Simulation summary

1. Mg2BiO4 in Pmna: HSE06 calculated smallest direct gap 2.15 eV
2. SrLi2Se2 in P-3m1: DD-r²SCANH with spin-orbit coupling calculated band gap Eg 4.54 eV
3. silver aluminum telluride (AgAlTe2) in I-42d: r²SCAN with spin-orbit coupling overall single-axis fraction of the VBM spin texture (r2SCAN) 50 %, r²SCAN spin-splitting energy ΔE at the CBM 0.000 meV, linear-in-k spin-splitting parameter of the conduction band edge from r²SCAN 0.06 eV Å, Rashba-like share of the spin pattern at the bottom of the conduction band (r2SCAN meta-GGA) 0.00 %, uniaxial spin fraction at the CB edge (r2SCAN) 50 %, overall uniaxial spin fraction at the conduction band minimum in r²SCAN 50 %
4. SrYCuTe3 in Cmcm, (130) surface, slab: large: the study of adsorption in HSE06+D4 (starting from r²SCAN's structures) HSE06-D4 adsorption energy of CO -0.64 eV
5. RhMo3Ta4 in Pmmm: r2SCAN net magnetization 0.00 μ_B/atom
6. Mg3WO6 in P21/c: an optimally tuned hybrid (PBE-based, with a spin-orbit correction) calculated optimally tuned hybrid-functional separation between the lowest direct gap and the fundamental gap 0.00 eV
7. ZnHg16Mg16Se16S16 in P1, non-spin-polarized: r²SCAN+rVV10 calculated density 5.46 g cm⁻³, E_coh 2.93 eV per atom
8. tetragonal tungsten bronze Ta5Ba3O15: HSE06 average volume per atom 13.8 Å^3/atom
9. GaKSi2O6 leucite in I4_1/a: r²SCAN+rVV10 E_form -2.74 eV per atom
10. LuY7Ta24N48 in Cm: r²SCANh calculated electronic band gap Eg with SOC included 1.38 eV, calculated density 10.70 g cm⁻³, E_hull (compound itself excluded from the hull) 58 meV atom⁻¹
11. Mn3Sr8N8 in C2/m: r²SCAN+U (remark: the magnetic order is undecided) net magnetization 0.05 μ_B/atom
12. Ti8BiO7(0 1 0) surface in Cmmm: r2SCAN surface energy per unit area 0.86 J m⁻²
13. Rh2Y2Si(1 0 0) surface in Immm: r2SCAN (remark: on (100), C next to Y, H to Rh and Y) energy barrier for dissociating gaseous CH4 on the surface (r²SCAN) 0.781 eV, r²SCAN barrier height ΔE‡ for dissociating adsorbed CH4 0.89 eV, ETS for CH4 dissociation in r2SCAN 0.78 eV, final-state energy for CH4 dissociation onto adjacent sites (r2SCAN) -0.16 eV
14. Ba2ZnGe2OS6 in P-421m: r2SCAN E_form -1.47 eV per atom
15. GeSi3O8 in P3_221, native O interstitial: the study of a defect (r²SCAN, against HSE06's band edges) ΔEf of the defect at midgap under optimal growth conditions for its formation 3.19 eV, interstitial formation energy at mid-gap (elemental reference) 2.09 eV
16. Al9NiCoRb in P-6m2: r2SCAN calculated density 3.46 g cm⁻³, E_hull (compound itself excluded from the hull) -17 meV atom⁻¹, E_coh 3.84 eV per atom, D(EF) 0.11 per eV per atom
17. Nb4HfSb4 in I4/m: PBEsol E_form -0.36 eV per atom
18. CdBe4Te5 in I-4m2: evGW0 from r²SCAN minimum vertical QP gap in eigenvalue-only self-consistent GW with fixed W (evGW0) 3.01 eV
19. GaZr3C in Pm-3m: r2SCAN G-modulus 81.7 GPa, modulus of elasticity 206 GPa
20. Zr2Se(0001) surface in P6_3/mmc: r²SCAN+rVV10 surface energy per unit area 1.52 J m⁻²
21. In2GeSe in I-42d, S at the Ge position: a hydrogen-like model (on r²SCAN's band mass) (remark: a hydrogen-like estimate) EC − ED (HSE06) 0.00 eV, deepest defect transition level measured from the nearer of the VBM and CBM (HSE06) 0.01 eV
22. GaSiO3 in I4_1/a: the study of doping limits (r²SCAN, against HSE06's band edges) p-type pinning level E_pin − E_VBM 2.58 eV, depth of the n-type pinning level below the bottom of the conduction band 1.72 eV
23. FeSi4P4 in P1: r2SCAN E_form -0.27 eV per atom
24. L10 PtZn in P4/mmm: r²SCAN+rVV10 average volume per atom 14.0 Å^3/atom [measured: volume = 14.40 Å³/atom (diffraction)]